Computed values

We ran PBEsol on aluminium arsenide (biaxially strained by +1.5% in the (001) plane, cell otherwise fixed) and found that its calculated minimum vertical band gap is 1.618 eV. When unstrained AlAs (zincblende, F-43m) is measured, the smallest direct gap is 3.14 eV (300 K, transmission).

When TlScCdF6 (P312) (on the lattice of CsScCdF6) is calculated with r2SCANh, the calculated minimum vertical band gap is 6.291 eV.

When Mg2Si2PSbAs2 (C2) (biaxial ε∥ = +1.5%, (001) plane) is calculated with rSCAN, the calculated minimum vertical band gap is 1.277 eV.

We ran LDA on ordered PbSe0.5Te0.5 (R3m) and found that its calculated minimum vertical band gap is 0.742 eV. In experiments on PbSe0.5Te0.5 (alloy, Fm-3m), the band gap is 0.3 eV (300 K, optical gap).

We ran mBEEF on stannite Cu2CdSiTe4 and found that its calculated minimum vertical band gap is 0.773 eV.

When Cd5S3Te2 (I-4m2) is calculated with HSE06, the calculated minimum vertical band gap is 1.325 eV.

When In2Ga2PSb3 (Cm) (at 3 GPa) is calculated with r2SCAN+D3(BJ), the calculated minimum vertical band gap is 0.687 eV.

When GaHBr (C2/m) is calculated with HSE06, the calculated minimum vertical band gap is 2.864 eV.

We ran mBEEF on ordered Mg0.5Zn0.5S (Pna21) and found that its calculated minimum vertical band gap is 3.864 eV.

When Al2AsSb (P-4m2) (+2.4% biaxial strain in the (001) plane) is calculated with HSE06, the calculated minimum vertical band gap is 1.229 eV, the strain-induced change in total energy is 9.132 meV/atom and the average in-plane stress (tensile positive) is 2.306 GPa.

When zinc silicon nitride (I-42d) is calculated with GLLB-SC, the calculated minimum vertical band gap is 5.207 eV.

We ran HSE06 on InGa6As5Sb2 (Imm2) (+2% biaxial strain in the (001) plane) and found that its calculated minimum vertical band gap is 0.462 eV.

We ran HSE06 on Ba2SrCaTe4 (P2/m) and found that its calculated minimum vertical band gap is 2.297 eV.

We ran HSE06 on Y2CN2O2 (P-3m1) and found that its calculated minimum vertical band gap is 5.227 eV.

When Pb3Sn2S3Se2 (R3m) is calculated with rSCAN (remark: doubtful: the cell's symmetry or starting geometry may have kept it from a lower structure), the calculated minimum vertical band gap is 0.202 eV.

When MgZrN2 (R-3m) (-2% biaxial strain in the (0001) plane) is calculated with LC-ωPBE, the calculated minimum vertical band gap is 8.073 eV.

We ran GLLB-SC on R-diniobium pentoxide (C2/m) (uniaxial strain ∥ [010]: -2%) and found that its calculated minimum vertical band gap is 5.157 eV. Experiment gives unstrained Nb2O5 (orthorhombic, Pbam) a band gap of 3.5 eV.

We ran evGW@r2SCAN on BaAg2SnS4 (I222) (-3.6% [010] uniaxial strain, lateral dimensions fixed) and found that its calculated minimum vertical band gap is 2.460 eV.

We ran PBEsol on KNaCu2Br4 (I222) and found that its calculated minimum vertical band gap is 2.573 eV.

When Rb2NaNbSe4 (I-42m) is calculated with HSE06, the calculated minimum vertical band gap is 2.513 eV and the hole eff. mass (directional harmonic avg.) is 1.042 m₀.

We ran DD-RSH-CAM on BeCdGeS3O (P1) (biaxial ε∥ = -2%, (010) plane) and found that its calculated minimum vertical band gap is 3.716 eV.

We ran RS-DDH on tetrafluorogermane (I-43m) and found that its calculated minimum vertical band gap is 12.37 eV.

When half-Heusler TiCoSb (F-43m) (-2% uniaxial strain along [110]) is calculated with sX-LDA, the calculated minimum vertical band gap is 1.831 eV.

We ran SCAN+rVV10 on C3BrN (P21/m) (at 3 GPa) and found that its calculated minimum vertical band gap is 3.352 eV.

When BaMg2SeS2 (Immm) (uniaxial strain ∥ [001]: -3%) is calculated with HISS, the calculated minimum vertical band gap is 3.225 eV.

When chalcopyrite zinc tin nitride (I-42d) (biaxial ε∥ = +0.5%, (001) plane) is calculated with r2SCAN, the calculated minimum vertical band gap is 0.369 eV.

When Ba6SSe3Te2 (C2/m) is calculated with HSE06, the calculated minimum vertical band gap is 2.575 eV and the hole eff. mass (directional harmonic avg.) is 0.497 m₀.

We ran r2SCAN on ordered InP0.5Sb0.5 (Pmc21) and found that its calculated minimum vertical band gap is 0.196 eV.

We ran optB88-vdW on hexagonal lanthanum sesquioxide and found that its calculated minimum vertical band gap is 3.981 eV. Experimentally, La2O3 (C-form, Ia-3) has an optical gap of 5.6 eV (film, onset of strong absorption, UV absorption edge).

We ran r2SCAN+rVV10 on Hf3Ti2SSe9 (P3m1) (remark: doubtful: the gap is so narrow that the bands may be crossed or inverted) and found that its calculated minimum vertical band gap is 0.350 eV.

When HgZn5S4Te2 (R3) is calculated with GLLB-SC, the calculated minimum vertical band gap is 1.279 eV.

When GaBP2 (P-4m2) (biaxial ε∥ = -1.2%, (110) plane) is calculated with rSCAN, the calculated minimum vertical band gap is 0.853 eV.